PBEsol predicts that Li4Cl3Br [Pm-3m] (+2.4% biaxial strain in the (001) plane) (remark: without LO-TO splitting) has a highest zone-center phonon of 336 cm-1. PBEsol gives Mg2S5Zn3 [Imm2] (remark: without LO-TO splitting) a highest zone-center phonon of 367 cm-1. PBEsol predicts that C40 Ge2Ta (under 10 GPa) (remark: without LO-TO splitting) has a highest zone-center phonon of 273 cm-1. HSE06 predicts that triclinic CuO4W (remark: not the ground state; without LO-TO splitting) has a highest zone-center phonon of 938 cm-1. Experiment gives it a highest zone-centre phonon of 906 cm⁻¹ (single crystal, Raman scattering). PET-OMat-S (machine-learned potential) predicts that BaLa3Pd [I4mm] (remark: without LO-TO splitting) has a highest zone-center phonon of 127 cm-1. SevenNet-0+D3(BJ) (machine-learned potential) gives BaHfO8P2 [P-3m1] (remark: without LO-TO splitting) a highest zone-center phonon of 1151 cm-1. PBEsol gives Br6IrLiRb2 [P-3m1] (remark: without LO-TO splitting) a highest zone-center phonon of 274 cm-1. r2SCAN gives Fe4HfRu [F-43m] (remark: without LO-TO splitting) a highest zone-center phonon of 410 cm-1. HSE06 gives delafossite LaCuO2 [R-3m] (+3% uniaxial strain along [11-20]) (remark: without LO-TO splitting) a highest zone-center phonon of 641 cm-1. In the lab, unstrained LaCuO2 (3-layer polytype, R-3m) shows a highest zone-centre phonon of 652 cm⁻¹ (powder, Raman). PBEsol predicts that AlAs2Ga3N2 [Cm] (remark: without LO-TO splitting) has a highest zone-center phonon of 541 cm-1. SevenNet-l3i5 (machine-learned potential) gives V4GaSn [P4/mmm] (remark: without LO-TO splitting) a highest zone-center phonon of 292 cm-1. HSE06 gives FeInLa2O6 [R-3] (remark: not the ground state; without LO-TO splitting) a highest zone-center phonon of 678 cm-1. PET-OMat-S (machine-learned potential) gives Cd4HgS2Se3 [R3m] (remark: without LO-TO splitting) a highest zone-center phonon of 264 cm-1. PET-MAD-S 1.6 (machine-learned potential) gives SrZn2MgGa [I4mm] (remark: without LO-TO splitting) a highest zone-center phonon of 249 cm-1. r2SCAN predicts that Ni3In [Pm-3m] (+2.4% uniaxial strain along [001], other dimensions held) (remark: without LO-TO splitting) has a highest zone-center phonon of 245 cm-1. PBEsol gives Be2Cd2Se3Te [Pm] (remark: without LO-TO splitting) a highest zone-center phonon of 484 cm-1.